Calculated properties

RuGe (C2/m, #12), +2% uniaxial strain along [001] by DFT-PBEsol -> length of lattice vector a 11.54 Å, unit-cell parameter b 3.805 Å, unit cell dimension c 5.658 Å, crystal density 9.611 g/cm3, mean nearest-neighbour distance 2.490 Å, shortest Ru–neighbor distance in the first coordination shell 2.449 Å
Ba3As2Bi (P-62m, #189) by PET-OMat-S+D3(BJ) (machine-learned potential) -> bulk modulus K 31 GPa
RbAuCl4 (P21/c, #14) by optB88-vdW (remark: doubtful) -> harmonic average of the effective mass of holes over crystal directions 2.691 m0
Fe5Si2Ge (I4/mmm) by rMS-RPBEl (remark: doubtful: it includes the strain energy of another functional's geometry) -> ΔH_f -0.3 eV atom⁻¹
C22H14N2 (P21/c), at 2 GPa by DFT (LDA) -> harmonic average of the effective mass of holes over crystal directions 1.958 m0
ZrV2SnSe8 (P-3m1, #164), spins alternating (0001) planes by rev-vdW-DF2 -> length of lattice vector a 3.640 Å, unit cell dimension c 23.81 Å, crystal density 5.737 g/cm3, mean nearest-neighbour distance 2.614 Å
AgH4WNTe4 (I-4, #82) by r²SCAN+D3(BJ) -> harmonic average of the effective mass of holes over crystal directions 0.657 m0, median photon energy of the optical transitions 2.410 eV
MgTe (P42/mnm), -0.5% uniaxial strain along [100] by r²SCAN+SOC -> V/N 35 Å^3/atom; vs observed: unstrained MgTe (P63mc): volume 32.42 Å³/atom (diffraction)
Sc2GeSe4 (P-1, #2) by DFT-PBEsol (remark: doubtful: the gap is so narrow that the bands may be inverted) -> CBM effective mass 0.53 m0
La2Pt2Pd4B (I4/mmm, #139), +1% biaxial strain in the (001) plane by PET-MAD-S 1.6 (machine-learned potential) -> E_strained − E_unstrained 1.830 meV per atom, avg. in-plane stress (+ = tension) 1.648 GPa
LuSnO (P4/nmm, #129) by BLYP -> V/N 21 Å^3/atom
HfNi4Cd (F-43m, #216) by r²SCAN+rVV10 -> ΔH_f -0.3 eV atom⁻¹
Ba2CaSb2 (P-3m1, #164) by PET-OMat-S (machine-learned potential) -> modulus of rigidity (Hill average) 7.65 GPa, Young's modulus (Voigt–Reuss–Hill average) 20.86 GPa, C11 36.95 GPa, C12 25.41 GPa, C13 16.62 GPa, C33 39.15 GPa
V2Ti2O7 (C2/m, #12) by hybrid DFT (HSE06) -> net spin moment 0.4 μ_B/atom
Ni12AlSi3 (P4/mmm, #123) by hybrid DFT (HSE06) -> V/N 11 Å^3/atom
cubic Na3SbSe4 by DFT (LDA) -> V/N 24 Å^3/atom; vs observed: volume 26.38 Å³/atom (diffraction)
MoCo (Pnma, #62) by DFT-PBEsol -> mean density of states in a window of roughly ±0.2 eV centred on E_F 1.142 states/eV per atom, modulus of rigidity (Hill average) 109.7 GPa, Young's modulus (Voigt–Reuss–Hill average) 291.1 GPa, ν_VRH 0.326, aggregate compressional wave velocity V_P 6.447 km/s, v_t (polycrystal) 3.274 km/s
Cd2Hg3S5 (R3m) by DFT-PBEsol -> V/N 25 Å^3/atom
Pb4CdS2Se3 (R-3m), on the lattice of Pb4MgS2Se3 by PET-OMat-S (machine-learned potential) -> C44 28.85 GPa, ν_VRH 0.332, aggregate compressional wave velocity V_P 3.308 km/s, v_t (polycrystal) 1.659 km/s, Debye temperature Θ_D from the average sound velocity 184.7 K
V2RuNi2Si4 (P3m1, #156) by DFT (LDA) -> mean density of states in a window of roughly ±0.2 eV centred on E_F 0.814 states/eV per atom, spin polarisation near the Fermi level 6.95 %, largest single-site spin moment (m_max) 0.278 μ_B
HfTa3C3Si (R3m, #160) by MACE-MPA-0 (machine-learned potential) -> modulus of rigidity (Hill average) 91.30 GPa, Young's modulus (Voigt–Reuss–Hill average) 241.1 GPa, C11 420.4 GPa, C12 152.8 GPa, C13 154.6 GPa, C33 285.0 GPa
TiSiC2 (P63mc, #186), on the lattice of HfSiC2 by DFT-PBEsol -> mean nearest-neighbour distance 2.003 Å, average of the 4 shortest interatomic distances from the Ti site 2.082 Å
Li2BaAsP (I4mm, #107) by DFT (r2SCAN) -> length of lattice vector a 4.492 Å, unit cell dimension c 10.38 Å, crystal density 4.075 g/cm3, mean nearest-neighbour distance 2.693 Å
KNaNb2O6 (Cm) by DFT-PBEsol -> bulk modulus K 141 GPa; vs observed: KNaNb2O6 (alloy, Amm2): bulk modulus 127.7 GPa (resonant ultrasound spectroscopy)
C10H8As3O6V (C2, #5) by rVV10 -> CBM effective mass 1.28 m0
Ta2NbWSe8 (Pmm2, #25) by r²SCAN+rVV10 -> mean density of states in a window of roughly ±0.4 eV centred on E_F 0.528 states/eV per atom
CaCePd2As2 (Pnnm) by hybrid DFT (HSE06) -> theoretical E_gap 0.5 eV
C6H8O5 (P2/c, #13), at 1 GPa by HSE06+D3 -> length of lattice vector a 13.17 Å, unit-cell parameter b 3.513 Å, unit cell dimension c 16.54 Å, crystal density 1.778 g/cm3, mean nearest-neighbour distance 1.087 Å, shortest C–neighbor distance in the first coordination shell 1.079 Å; vs observed: C6H8O5 (P2/c): a = 13.487 Å (single crystal, 203 K, single-crystal X-ray diffraction, on the paper's own axes)
BaSrZn4O6 (C2/m, #12) by PET-OMat-S (machine-learned potential) -> lowest zone-center optical phonon frequency (negative if imaginary) -174.3 cm^-1
Ag3In (I4/mmm, #139), +1.6% uniaxial strain along [001] by BLYP -> theoretical E_gap 0.0 eV
Y2SnTe4 (Cm, #8) by DFT (r2SCAN) -> theoretical minimum direct band gap 1.008 eV
PdSe (P63mc, #186) by LDA (VWN) (remark: doubtful: it includes the strain energy of another functional's geometry) -> relative energy E_rel (reference: R-3m structure) 175.9 meV per atom